DFT results

When the (001) surface of diamond cubic Si (Fd-3m) (5.4 Å film, hydrogen-capped) is calculated with LDA, the ionization energy is 5.5 eV. When a (11-20) slab of AlBNAs (R3m) (9.8 Å thin film) is calculated with LDA, the ionization energy is 4.9 eV. When a (11-20) slab of InAlPAs (R3m) (6.1 Å thin film) is calculated with HSE06, the ionization energy is 5.7 eV. When a (001) slab of Al2Si2O7 (C2/c) (4.4 Å thin film) is calculated with HSE06@PBE, the ionization energy is 7.7 eV. We ran rSCAN on a (010) slab of CsGeBr2Cl (Cm) (4.0 Å thin film) and found that its ionization energy is 6.1 eV. We ran PBE on a (11-20) slab of Zn2STe (P3m1) (8.1 Å thin film) and found that its ionization energy is 5.5 eV. When a (010) slab of BaPI (Cc) (12.7 Å thin film) is calculated with PBE (remark: doubtful: the cells may differ in a second way, such as a distortion that only some of them made, so their differences needn't come from the stated change), the ionization energy is 4.0 eV. We ran PBE0+D3(BJ)-ATM on an isolated sheet of Al4TeSeS2 (remark: doubtful) and found that its ionization energy is 6.3 eV. When a (001) slab of LiInO2 (lithium indate) (I4_1/amd) (7.1 Å thin film) is calculated with HSE06@PBE, the ionization energy is 6.6 eV. We ran LDA on an isolated sheet of In5GaSe6 (Cm) (layer count 2) (remark: doubtful) and found that its ionization energy is 5.5 eV. When a (010) slab of CdHg2Zn3Se6 (Cm) (12.7 Å thin film) is calculated with PBEsol+D3, the ionization energy is 5.6 eV. We ran PBEsol on a (0001) slab of ScInO3 (R-3) (4.8 Å thin film) and found that its ionization energy is 5.5 eV. When an isolated sheet of HfZrS4 (P2/m) (layer count 2) is calculated with HSE06@PBE, the ionization energy is 6.9 eV. We ran LAK on a (010) slab of Ta2O5 (tantalum(V) oxide) (Pmmn) (19.5 Å thin film) and found that its ionization energy is 5.9 eV. When an isolated sheet of TiSeTe is calculated with HSEsol (remark: doubtful), the ionization energy is 5.6 eV. When a (11-20) slab of CsRbClI (R3m) (5.1 Å thin film) is calculated with PBE, the ionization energy is 5.3 eV. When a (11-20) slab of SrCuSb (P6_3/mmc) (8.9 Å thin film) is calculated with r²SCAN, the ionization energy is 3.7 eV. When the (100) surface of NaNO2 (Imm2) (5.3 Å film) is calculated with r²SCAN, the ionization energy is 5.6 eV. We ran BLYP on the (11-20) surface of alpha-GeTe (R3m) (8.3 Å film) and found that its ionization energy is 4.3 eV. When an isolated sheet of Hf3Se2S4 is calculated with PBEsol, the ionization energy is 6.0 eV. When a (0001) slab of InCu3O2 (R-3m) (6.5 Å thin film) is calculated with PBE+D3, the ionization energy is 4.8 eV. We ran HSEsol on a (10-11) slab of corundum-type indium sesquioxide (9.2 Å thin film) and found that its ionization energy is 7.8 eV. In the lab, In2O3 (Ia-3) shows an ionisation energy of 8.15 eV. When the (110) surface of chalcopyrite CuGaSe2 (I-42d) (8.0 Å film) is calculated with PBE, the ionization energy is 5.1 eV. We ran PBE+D4 on a (001) slab of MgO (magnesium monoxide) (17.0 Å thin film) and found that its ionization energy is 5.2 eV. As measured, MgO (Fm-3m) has an ionisation energy of 6.7 eV (MIES). When the (001) surface of diamond-cubic Ge (Fd-3m) (10.1 Å film, hydrogen-capped) is calculated with PBE, the ionization energy is 4.8 eV. We ran PBEsol on a (11-20) slab of In3GaAlAs5 (R3m) (4.2 Å thin film) and found that its ionization energy is 5.3 eV. We ran r²SCAN on a (10-10) slab of Sn3SeTe2 (P-3m1) (15.1 Å thin film) and found that its ionization energy is 4.3 eV. We ran PBEsol on a sheet of 3R-MoS2 (R3m) (2 layers) (remark: doubtful) and found that its ionization energy is 5.4 eV. Experiment gives MoS2 (2H monolayer, P63/mmc) an ionisation energy of 6.02 eV (monolayer, UPS). When the (100) surface of In2Ga3PAs4 (I-4m2) (4.1 Å film) is calculated with PBE+D3(BJ), the ionization energy is 5.1 eV. We ran r2SCAN+rVV10 on a sheet of 3R-WS2 (R3m) (2 layers) (remark: doubtful) and found that its ionization energy is 5.4 eV. In experiments on WS2 (R3m), the ionisation energy is 5.74 eV (film, 1 layer). We ran r2SCAN+D3(BJ) on a (11-20) slab of GeSiC2 (R3m) (slab thickness 9.5 Å, H-passivated) and found that its ionization energy is 5.0 eV. When a (11-20) slab of GaAlBAs3 (P3m1) (3.8 Å thin film) is calculated with revPBE, the ionization energy is 5.4 eV.